Computed values

Formula  Space group  System  measured  Method  Calculated Eg^dir [eV]
BaTiO3  Amm2  +1.5% biaxial strain in the (010) plane, other dimensions held  unstrained BaTiO3 (P4mm): smallest direct gap 3.05 eV (298 K, optical absorption)  DFT (LDA)  2.468
scandium gallium aluminum oxide (Sc₂GaAlO₆)  R3, no. 146  -  -  hybrid DFT (HSE06)  6.482
Ga₂TeSe  R3m, no. 160  -  GaTe0.5Se0.5 (alloy, monoclinic, C2/m): band gap 1.8 eV (nanostructure, photoluminescence)  optB88-vdW  0.413
tetragonal LiInO₂  -  ε_biax = -2.4% in the (001) plane  -  HSE06@PBE  4.131